First-principles data

[the Hubbard-I limit (on PBEsol, with multiplets scaled to measurement)] SmSF in P4/nmm, No. 129: f-ion oxidation state (Hubbard-I) = 3, energy cost of promoting an electron from the occupied bands into the f states within Hubbard-I = 2.9 eV